At the revPBE+D3 level, 1T-zirconium(IV) sulfide (remark: the highest of several in any direction) shows a LO(Γ) frequency of 351 cm-1.

According to r2SCAN+D3, rhombohedral potassium iodate has an electronic dielectric constant of 3.55.

According to rev-vdW-DF2, xenotime-type lutetium orthophosphate has a G (polycrystalline average) of 71.9 GPa, an isotropic modulus of elasticity E of 187 GPa, an isotropic Poisson's ratio of 0.300, a c11 of 294 GPa, a c12 of 31.4 GPa and a c13 of 102 GPa. Experiment gives it a shear modulus of 73.3 GPa (Hill average of elastic constants measured by Brillouin scattering), a Young's modulus of 192.1 GPa (Hill average of elastic constants measured by Brillouin scattering), a Poisson's ratio of 0.31 (Hill average of elastic constants measured by Brillouin scattering), a C11 of 320 GPa (Brillouin scattering), a C12 of 36 GPa (Brillouin scattering) and a C13 of 115 GPa (Brillouin scattering).

At the hybrid DFT (HSE06) level, inverse perovskite barium lithium fluoride shows a volume of 12.8 Å³ per atom.

According to optB86b-vdW, B1 barium monoselenide has a G (polycrystalline average) of 22.6 GPa, an isotropic modulus of elasticity E of 56.9 GPa, an isotropic Poisson's ratio of 0.261, a c11 of 93.9 GPa, a c12 of 12.6 GPa and a c13 of 12.6 GPa.

According to r2SCAN0, In2Ag2GeSe6 (space group Cc, No. 9) has a computed minimum direct band gap of 2.42 eV. Experimentally, it has an optical gap of 1.59 eV (single crystal, 200 K).

At the HSE06, corrected for spin-orbit coupling level, LaAuSb2 (space group P4/nmm) shows a ΔE_f of -0.90 eV/atom.

According to optB86b-vdW, cubic V4GaS8 has a volume of 17.1 Å³ per atom. Experiment gives V4GaS8 (F-43m) a volume of 17.34 Å³/atom (diffraction).